DFT results

rhombohedral SbAlO3 in R3m; DFT-HSE06; calculated energy band gap: 4.29 eV
tetragonal SrAgSCl in P4/nmm, -2.4% axial strain in the [001] direction; PBE0; calculated energy band gap: 2.85 eV
tetragonal Ba2SrInC in P4/mmm; DFT-r2SCAN; calculated energy band gap: 0.00 eV
ZrSe3 in P21/m, -1.5% biaxial strain in the (001) plane; HSE06+D3(BJ); calculated energy band gap: 0.35 eV [measured: unstrained ZrSe3 (P21/m): band gap = 1.1 eV (single crystal, 295 K, optical absorption)]
SiC in Imm2, +0.75% biaxial strain in the (010) plane; DFT-HSE06; calculated energy band gap: 1.19 eV [measured: unstrained SiC (phase not stated): band gap = 3.0 eV (300 K, hexagonal polytype, c = 15.117 A)]
monoclinic Tl2ZrCl4IBr in Cm, +4.5% equibiaxial strain in (001); DD-r²SCANH; calculated energy band gap: 4.50 eV
orthorhombic In2GaAsBi2 in Imm2, using the In2GaAsSb2 cell parameters; DFT (LDA); calculated energy band gap: 0.00 eV
tetragonal V3Rh2Pt in P4/mmm; DFT (LDA); calculated energy band gap: 0.00 eV
InAl3P2As2 in Cmm2, on the lattice of InAl3P2Sb2; DFT-PBEsol; calculated energy band gap: 0.92 eV
monoclinic ordered Cd0.75Mg0.25S0.25Se0.75 in Pm; DFT-HSE06; calculated energy band gap: 2.01 eV
TiNi2Al in Fm-3m; DFT-HSE06; calculated energy band gap: 0.00 eV [measured: band gap = 0 eV (Heusler, a metal, no gap)]
tetragonal NbRuRhAl in P4mm; LAK; calculated energy band gap: 0.00 eV
tetragonal Na2ZnGeTe4 in I-4; DFT-HSE06; calculated energy band gap: 1.91 eV
trigonal SnGe4Si7 in P3m1; DFT-r2SCAN (remark: doubtful: the gap is so narrow that the bands may be crossed or inverted); calculated energy band gap: 0.03 eV
TaAgCu2 in Fm-3m; SCAN; calculated energy band gap: 0.00 eV
rhombohedral Ba2Mg3In in R-3m, using the Ba2Mg3Al cell parameters; DFT-PBEsol; calculated energy band gap: 0.00 eV